Conduction-band electrons in TiCs2F6 (Fm-3m) was studied in HSE06 + SOC (remark: The electrons are so heavy that they may hop rather than move in bands, which the calculation assumes), where its Seebeck coefficient at 900 K (doping 1e+18 per cm³) equals -880 μV/K, its Seebeck coefficient at 900 K (doping 1e+19 per cm³) equals -682 μV/K, its Seebeck coefficient at 900 K (doping 1e+20 per cm³) equals -483 μV/K and its Seebeck coefficient at 900 K (doping 1e+21 per cm³) equals -282 μV/K.
Within r2SCAN meta-GGA, MnNd2BaS5 (I4/mcm) (at 300 K) is found to have a lattice thermal conductivity of 1.3 W/(m K), an isotopically pure lattice thermal conductivity of 1.3 W/(m K), a lattice thermal conductivity in 100 nm grains of 1.0 W/(m K), a lattice thermal diffusivity of 0.78 mm²/s, an isochoric heat capacity of 1.62 MJ/(m³ K) and a heat capacity weighted anharmonic linewidth percent of frequency of 3.9.
Within r2SCAN meta-GGA, SrTb2S4 (Pnma) (at 600 K) is found to have a frequency below which heat is carried in 100 nm grains (50%) of 49 cm-1 and a frequency below which heat is carried in 100 nm grains (90%) of 115 cm-1.
Within r2SCAN + SOC, conduction-band electrons in tetragonal MoZnSr2O6 is found to have a highest power factor over relaxation time (300 K) of 15 ×10¹⁰ W/(m K² s), a highest power factor over relaxation time (600 K) of 32 ×10¹⁰ W/(m K² s) and a highest power factor over relaxation time (900 K) of 37 ×10¹⁰ W/(m K² s).
Within r2SCAN+U and HSE06, MgMn5O8 (I-4m2) is found to have a static dielectric constant of 10.5.
WGe2 (I4/mmm) was studied in r2SCAN meta-GGA, where its plasma energy equals 2.8 eV, its root mean square Fermi speed equals 0.52 ×10⁶ m/s, its coupling weighted logarithmic mean phonon energy equals 17 meV, its coupling weighted root mean square phonon energy equals 19 meV, its lambda times mean square phonon energy equals 73 meV² and its phonon energy below which half of lambda lies equals 16 meV.
Within r2SCAN and r2SCAN+rVV10, Ga2CaTe4 (Cccm) is found to have a static dielectric constant of 14.7.
Hole carriers in Al3O7P (R3m) was studied in HSE06 + SOC, where its highest power factor over relaxation time (300 K) equals 22 ×10¹⁰ W/(m K² s), its highest power factor over relaxation time (600 K) equals 39 ×10¹⁰ W/(m K² s) and its highest power factor over relaxation time (900 K) equals 44 ×10¹⁰ W/(m K² s).
Within r2SCAN meta-GGA, CN (Pnnm) (at 300 K) is found to have a median speed (heat carriers along the worst direction) of 6.3 km/s and a median lifetime (heat carriers along the worst direction) of 47 ps.
ZnCaAsF (P4/nmm) (at 300 K) was studied in r2SCAN meta-GGA, where its cubic forces at classical thermal displacements percent of harmonic equals 22, its four phonon percent of heat carrying phonons scattering equals 10 and its tunnelling percent of conductivity equals 5.
Within r2SCAN meta-GGA, orthorhombic AlAgO2 is found to have a switching barrier upper bound of 64.7 meV/atom, a polar well depth upper bound of 64.7 meV/atom and a non-polar reference's energy above the crystal of 64.7 meV/atom.
Conduction-band electrons in Ti2CaO5 (C2) was studied in HSE06 + SOC, where its Seebeck coefficient at 600 K (doping 1e+18 per cm³) equals -615 μV/K, its Seebeck coefficient at 600 K (doping 1e+19 per cm³) equals -417 μV/K, its Seebeck coefficient at 600 K (doping 1e+20 per cm³) equals -226 μV/K and its Seebeck coefficient at 600 K (doping 1e+21 per cm³) equals -78 μV/K.
Experiment gives LuRbS2 (R-3m) a volume of 26.25 Å³/atom (293 K, diffraction). LuRbS2 (R-3m) was studied in r2SCAN+rVV10, where its volume equals 25.7 Å³/atom.
Ni2ErGe2 (I4/mmm) was studied in r2SCAN meta-GGA, where its phonon energy below which half of the resistivity at 77 K lies equals 9.7 meV.
Ba3CoTa2O9 (P-3m1) (at 300 K) was studied in r2SCAN+U, where its median free path (heat carriers) equals 21 nm, its median speed (heat carriers) equals 2.7 km/s and its median lifetime (heat carriers) equals 8.3 ps.
51R-SiC was studied in r2SCAN meta-GGA, where its largest shear thickness coupling k2 equals 0.0 %, its largest clamped film e31f equals 0.04 C/m² and its largest harvesting figure equals 0.02 GPa.